Computed values

Calculations on ordered Mg₀.₅Zn₁.₅SnO₄ in Pm, #6 with rigid-ion Morse (force field) yield a cell volume per atom of 11.4 Å³ per atom.
Calculations on Sr2TiSnO6 in P4/mmm with rigid-ion Morse (force field) yield a cell volume per atom of 12.8 Å³ per atom.
Calculations on SrBi₂O₄ in C2/m, #12 with PBE+D3(BJ) yield a cell volume per atom of 18.0 Å³ per atom.
With PET-OMAD-S (machine-learned potential), we obtain for ordered Sn₀.₂₅Si₀.₂₅Ge₀.₅ in P-4m2, #115 a cell volume per atom of 24.6 Å³ per atom.
Calculations on rock-salt NaBr with AM05 yield a cell volume per atom of 27.3 Å³ per atom. Measurements on it find a volume of 26.65 Å³/atom (305 K, diffraction).
Calculations on 3R-MoSe2 in R3m with LDA yield a cell volume per atom of 19.6 Å³ per atom.
Calculations on Cs₂HgCl₄ in P2₁, #4 with PET-OMat-S (machine-learned potential) yield a cell volume per atom of 40.9 Å³ per atom. When Cs2HgCl4 (Pnma) is measured, the volume is 35.76 Å³/atom (295 K, diffraction).
With SevenNet-0 (machine-learned potential), we obtain for MgV₂O₆ in C2/m, #12 a cell volume per atom of 14.0 Å³ per atom. When it is measured, the volume is 11.28 Å³/atom (diffraction).
Calculations on Ta2WMo2 in C2/m with PBEsol yield a cell volume per atom of 16.2 Å³ per atom.
Calculations on ZrTe₅ in Cmcm, #63 with PET-OMat-S+D3(BJ) (machine-learned potential) yield a cell volume per atom of 32.0 Å³ per atom.
With SevenNet-l3i5 (machine-learned potential), we obtain for ordered Ge₀.₅Si₀.₅O₂ in P2₁, #4 a cell volume per atom of 15.5 Å³ per atom.
Calculations on RuNiSi₂ in P2₁, #4 with r²SCAN yield a cell volume per atom of 12.0 Å³ per atom.